Computed values

1. orthorhombic potassium aluminate: r2SCAN+rVV10 volume 14 Å³ per atom [experiment: volume = 14.35 Å³/atom (300 K, diffraction)]
2. AgGaSi₂As₄ in Pc: r2SCAN volume 22 Å³ per atom